crystal  space group  case  theory  result  lab value
RuCa3LiO6  R-3c, no. 167  -  HSE06  calculated direct band gap 2.85 eV  -
ZnInMoO4  Imma  -  r²SCAN+U  calculated direct band gap 0.95 eV  -
Zn2SrN2  P-3m1, no. 164  -  HSE06  calculated direct band gap 1.65 eV  band gap = 1.6 eV (powder)
MnLaF6  P-1, no. 2  -  HSE06  calculated direct band gap 4.23 eV; volumetric mass density 4.64 g/cc  -
Ta2SnCaO8  C2/c, no. 15  spin-restricted  r²SCAN+rVV10  calculated direct band gap 4.57 eV  -
BSF  Pca2_1, no. 29  spin-restricted  r²SCAN+rVV10  calculated direct band gap 4.90 eV  -
Ag2AlIO6  R3  -  HSE06  calculated direct band gap 2.05 eV; calculated energy gap including spin-orbit interaction 1.98 eV  -
SrBC2  P21/c  -  HSE06  calculated direct band gap 1.55 eV  -
Ba2V3O3PF18  R32, no. 155  spin-restricted  HSE06  calculated direct band gap 5.85 eV; volumetric mass density 1.24 g/cc  -
SnBiBaF7  P2_1, no. 4  -  r2SCAN  calculated direct band gap 4.45 eV  -
Cu3BeO4  P42/mmc  -  r²SCANh  calculated direct band gap 1.84 eV; volumetric mass density 5.69 g/cc; energy above the convex hull of competing phases 19 meV per atom  -
Ti3MgO4N2  P1, no. 1  -  HSE06  calculated direct band gap 3.47 eV  -
Hf2GaLaO6  Pmc2_1, no. 26  -  HSE06  calculated direct band gap 3.71 eV; calculated energy gap including spin-orbit interaction 3.68 eV  -
CaLiP  P-62m, no. 189  -  r2SCAN  calculated direct band gap 1.78 eV  -
NaAlH4  Imma  -  HSE06  calculated direct band gap 6.17 eV  -
CdNa4O3  Cc, no. 9  -  HSE06  calculated direct band gap 2.38 eV; calculated energy gap including spin-orbit interaction 2.38 eV  -
MgSnAsP  I212121  -  HSE06  calculated direct band gap 1.72 eV  -
MnSrO3  P6_3/mmc, no. 194  -  r²SCAN+U  calculated direct band gap 1.56 eV  MnSrO3 (4H hexagonal perovskite, P63/mmc): band gap = 2.5 eV (film, UV-Vis transmission)
(NO2)2Zr4(NO3)(PO4)2(OH)F10  P1  -  HSE06  calculated direct band gap 4.18 eV; calculated energy gap including spin-orbit interaction 4.17 eV  -
IrSrBa2O6  C2/m, no. 12  -  HSE06  calculated direct band gap 2.00 eV  -
OsKCs2O6  Fmm2, no. 42  -  HSE06  calculated direct band gap 2.77 eV  -
SiP2O7  P63/m  -  HSE06  calculated direct band gap 8.19 eV; volumetric mass density 2.87 g/cc; energy above the convex hull of competing phases -35 meV per atom  SiP2O7 (AIII, monoclinic, P21/c): density = 3.046 g/cm³ (single crystal, X-ray density, X-ray diffraction)
Ca2Ge3O8  R-3m, no. 166  -  r²SCANh  calculated direct band gap 4.78 eV; volumetric mass density 4.70 g/cc; energy above the convex hull of competing phases 71 meV per atom  -
IrMgLiH6  P-43m, no. 215  -  HSE06  calculated direct band gap 5.05 eV; calculated energy gap including spin-orbit interaction 4.51 eV  -